Simulation summary

## ScMnCuPt [F-43m]
HISS results
frequency of the lowest Γ-point optical mode (negative values denote imaginary frequencies): 93.82 cm^-1

## TiLiNO [P6̄m2]
rMS-RPBEl results
E_form: -1.80 eV per atom

## vanadium aluminum carbide V₂AlC [R3m]
BEEF-vdW results
E_form: -0.52 eV per atom
experiment: V2AlC (P63/mmc): formation enthalpy -188.3 kJ/mol (298 K, from measured equilibrium temperature)

## KBrF₂ [P6₃/mmc]
r²SCAN+D3(BJ) results
E_form: -1.96 eV per atom

## lithium cadmium iodide Li₂CdI₄ [P4̄2m], +2.4% biaxial strain in the (001) plane
r2SCAN results
lattice strain Δd/d_0 of the (001) planes: -3.224 %

## brownmillerite-type Al₂Ca₂O₅
MS-B86bl results
E_form: -2.94 eV per atom
experiment: Al2Ca2O5 (phase not stated): formation enthalpy -707 kcal/mol (298 K)

## CaIn₂Bi intermetallic [C2/m]
LDA results
volume: 26.1 Å³ per atom

## CsNO₃ [R3m]
PBEsol results
remark: doubtful
harmonic mean of the directional hole effective masses: 7.248 mₑ

## rubidium cesium oxide RbCsO [F4̄3m]
PBEsol results
static dielectric constant κ: 12.9

## TiPdPb intermetallic [F4̄3m]
r2SCAN results
electron effective mass: 0.92 mₑ

## BaMgZn₂ intermetallic [Amm2]
HSEsol results
DOS within ~0.2 eV of E_F: 0.468 states/eV per atom
average v_F: 6.147 10⁵ m/s

## ordered AlSb₀.₅As₀.₅ [P4/mmm], -1.2% uniaxial strain along [110]
r²SCAN+SOC results
volume: 20.9 Å³ per atom